GeTiO3 (R-3) by LDA => volume 13 Å³ per atom
orthorhombic PtSn4 (Ccce), (110) surface, 11.2 Å film by GGA-PBEsol => WF 4.2 eV; vs observed: PtSn4 (orthorhombic PtSn4, Ccce): work function = 4.7 eV (film, (010) face, photoemission secondary electron cut-off)